First-principles data

crystal  symmetry  system  functional  remark  highest zone-center phonon [cm⁻¹]  observed
Au1 In2 Ti1  P4/mmm  -2.4% strain applied along the [001] axis  PET-OMat-S (machine-learned potential)  without LO-TO splitting  216  -
Br1 Cl2 H1 Rb4  P2/m  +1% strain applied along the [100] axis  rev-vdW-DF2  without LO-TO splitting  458  -
Na3 P1 S3  R3m  -  PBEsol  without LO-TO splitting  448  -
Cd5 Hg1 Se4 Te2  P3m1  +3% strain applied along the [11-20] axis  Stillinger-Weber (force field)  without LO-TO splitting  248  -
M-YTaO4  C2/c  +2% strain applied along the [100] axis  r2SCAN  without LO-TO splitting  814  unstrained YTaO4 (C2/c): highest zone-centre phonon = 825 cm⁻¹ (powder, Raman at room temperature)
Ti2Cd  I4/mmm  on the lattice of Ti2Zn  HISS  without LO-TO splitting  361  -
Al2 Ca1 Ni3  P6/mmm  -  SevenNet-l3i5 (machine-learned potential)  without LO-TO splitting  404  -
Ga2 O3  R-3  at a pressure of 9 GPa  PBEsol  without LO-TO splitting  710  Ga2 O3 (β, C2/m) at ambient pressure: highest zone-centre phonon = 763 cm⁻¹ (298 K, Ag(10), highest Raman-active mode)
Rh5 W1  P-62m  -  PBEsol  without LO-TO splitting  253  -
Ba2 Be1 N2  I4/mmm  -  PBEsol  without LO-TO splitting  1179  -
KPtO6I  P312  +1.5% biaxial strain in the (11-20) plane, other dimensions held  r2SCAN  without LO-TO splitting  661  -
O2 Sn1  I-4  -  MACE-MPA-0 (machine-learned potential)  without LO-TO splitting  736  O2 Sn1 (rutile, P42/mnm): highest zone-centre phonon = 776 cm⁻¹ (single crystal, B2g, Raman)
Cd1 Mg1 S2  Pmmn  -  PBEsol  without LO-TO splitting  281  -
tetragonal PbTiO3  P4mm  +2% biaxial strain parallel to (100)  r2SCAN  without LO-TO splitting  759  unstrained PbTiO3 (tetragonal perovskite, P4mm): highest zone-centre phonon = 626.8 cm⁻¹ (ceramic, 300 K, unpolarised Raman)
Cs3 F3 O3 W1  R3  -  PBEsol  without LO-TO splitting  893  -
InGa2AlSb4  Cm  -  r2SCAN  without LO-TO splitting  312  -